{"formula": "platinum silicide", "sg": "C2/m", "observed": "PtSi (Pnma): volume 14.79 Å³/atom (diffraction)", "xc": "LDA", "volume [Å³ per atom]": 15.8}
{"formula": "Mg3CdO4", "sg": "Cmmm", "xc": "SevenNet-0 (machine-learned potential)", "lowest optical phonon at the zone centre (negative if imaginary) [cm⁻¹]": 137.6}
{"formula": "ZrGa2Al3", "sg": "P-4m2", "xc": "HSE06", "energy of formation [eV per atom]": -0.30}
{"formula": "NaSr2AsO", "sg": "P4/mmm", "xc": "WC", "hole mass (harmonic mean over directions) [m_e]": 0.178}
{"formula": "β-tungsten monoboride", "observed": "WB (tetragonal, I41/amd): formation enthalpy -71.1 kJ/mol, or -0.368 eV/atom (298 K)", "xc": "mBEEF", "energy of formation [eV per atom]": -0.28}
{"formula": "RuAl2", "sg": "Fddd", "case": "at 3 GPa", "xc": "mBEEF", "volume [Å³ per atom]": 13.4}
{"formula": "In2AlGaTe3Se", "sg": "Cm", "xc": "r2SCANh", "calculated band gap [eV]": 0.98}
{"formula": "ordered Ge0.5Si0.5O2", "sg": "Cmmm", "case": "+1.6% biaxial strain in the (010) plane", "xc": "WC", "energy relative to the unstrained cell [meV/atom]": 10.12, "mean in-plane stress, positive in tension [GPa]": 11.65}